1. rhombohedral BeHg2Zn2Te5 [No. 160]: r2SCAN+D3(BJ) hole eff. mass (directional harmonic avg.) 0.180 m_e
2. tetragonal Rb2SO2F4 [No. 139]: r2SCAN+D3(BJ) (remark: doubtful) hole eff. mass (directional harmonic avg.) 8.252 m_e
3. tetragonal GaBP2 [No. 115], under an applied pressure of 8 GPa: r²SCAN theoretical Eg 0.49 eV
4. monoclinic ordered Ga0.25Al0.75N [No. 8]: HSE theoretical lowest direct bandgap 4.909 eV [experiment: Ga0.25Al0.75N (alloy, wurtzite, P63mc): band gap = 5.25 eV (film, 300 K, deep-UV photoluminescence)]
5. SrYSi4 [I-4m2]: HSE density of electronic states g(E) within roughly 0.2 eV on either side of the Fermi level 0.257 states/eV per atom
6. tetragonal AgInSnS4 [No. 82]: GGA-PBEsol B0 29 GPa
7. orthorhombic Ti2ZnGe3 [No. 38], +2% equibiaxial strain in (100): r²SCAN density of electronic states g(E) within roughly 0.2 eV on either side of the Fermi level 0.471 states/eV per atom, E_strain 7.583 meV/atom, half-trace of the in-plane stress tensor (compression negative) 3.664 GPa
8. trigonal Fe7Al2 [No. 164]: r²SCAN density of electronic states g(E) within roughly 0.2 eV on either side of the Fermi level 0.495 states/eV per atom, spin polarisation of the electronic states near the Fermi level -40.36 %, highest spin magnetic moment among all atomic sites 2.663 μB
9. rhombohedral MgZn2WO6 [No. 146]: LMBJ hole eff. mass (directional harmonic avg.) 2.342 m_e
10. tetragonal Zr3Pd4Bi4 [No. 121]: GGA-PBEsol Debye temperature from elastic wave velocities 232.6 K
11. orthorhombic BaCaBi2O4I2 [No. 38], +1% equibiaxial strain in (001): GGA-PBEsol average volume per atom 23.0 A^3/atom
12. orthorhombic TiW2Sn [No. 40]: HSE03 density of electronic states g(E) within roughly 0.2 eV on either side of the Fermi level 0.234 states/eV per atom
13. tetragonal PtRhAl2 [No. 119], with the lattice vectors of PtNiAl2: HSE theoretical Eg 0.00 eV
14. rhombohedral ordered Mg0.5Hg0.5S [No. 166]: WC hole eff. mass (directional harmonic avg.) 0.990 m_e, elastic stiffness constant C11 59.52 GPa, elastic stiffness constant C12 29.81 GPa, elastic stiffness constant C13 34.36 GPa, elastic stiffness constant C33 199.2 GPa
15. orthorhombic AgTaSe3 [No. 63]: TPSS (remark: doubtful: it includes the strain energy of another functional's geometry) E_form -0.52 eV/atom
16. Zn2ZrTi [P4mm]: GGA-PBEsol average volume per atom 16.6 A^3/atom
17. trigonal RhCuAl4 [No. 156]: PET-OMAD-S (machine-learned potential) Voigt–Reuss–Hill shear modulus 31.40 GPa, E_VRH 85.34 GPa, elastic stiffness constant C11 165.8 GPa, elastic stiffness constant C12 60.77 GPa, elastic stiffness constant C13 75.03 GPa, elastic stiffness constant C33 153.9 GPa
18. tetragonal Ti2NbSb [No. 123]: DFT-LDA E_form -0.41 eV/atom
19. cubic Co2Si (dicobalt silicide) [No. 225], +2% equibiaxial strain in (001): r²SCAN calculated density 6.655 g/cm3, mean NN distance 2.279 Å, minimum distance from Si to its nearest neighbors 2.279 Å, longest center-to-vertex distance in the Si coordination polyhedron 2.279 Å, lattice strain perpendicular to the (001) planes -1.912 % [experiment: unstrained Co2Si (α (orthorhombic), Pnma): density = 7.42 g/cm³]
20. rhombohedral YTl2InCl6 [No. 146]: GGA-PBEsol average volume per atom 32.7 A^3/atom
21. rhombohedral Li2MoBr6 [No. 148]: r²SCAN total magnetic moment per atom 0.22 μB per atom
22. trigonal BiSCl (bismuth thiochloride) [No. 156]: rVV10 wavenumber of the lowest-lying optical phonon at the Brillouin zone centre (negative if imaginary) 98.92 cm⁻¹
23. orthorhombic La3AsS2 [No. 71]: r²SCAN wavenumber of the lowest-lying optical phonon at the Brillouin zone centre (negative if imaginary) 92.88 cm⁻¹
24. rhombohedral CsLi2P [No. 166]: r²SCAN E_form -0.66 eV/atom
25. tetragonal CaPtNiSi2 [No. 119]: HSE E_form -0.81 eV/atom
26. AgAu2TeSe3Br [Cm]: DFT-LDA E_form 0.05 eV/atom
27. SnHf2S2Se4 [C2]: BEEF-vdW theoretical lowest direct bandgap 0.743 eV
28. monoclinic La2GeCN4F2 [No. 12]: GGA-PBEsol CBM effective mass 0.82 m_e
29. triclinic MgSb4O8 [No. 2]: r²SCAN (remark: without LO-TO splitting) maximum zone-center phonon frequency (no LO-TO splitting) 649 cm⁻¹
30. BC8 elemental silicon, under an applied pressure of 4 GPa: r²SCAN average volume per atom 17.6 A^3/atom [experiment: Si (Ia-3) at ambient pressure: volume = 18.26 Å³/atom (diffraction)]
31. Al5N2AsSb2 [R3m]: r²SCAN calculated density 4.287 g/cm3, mean NN distance 2.218 Å, lattice parameter a 3.213 Å, c-axis length 62.55 Å, avg. NN distance at the N site (4 neighbors) 1.929 Å
32. tetragonal SrNb2Si2C [No. 123]: SOGGA11 B0 114 GPa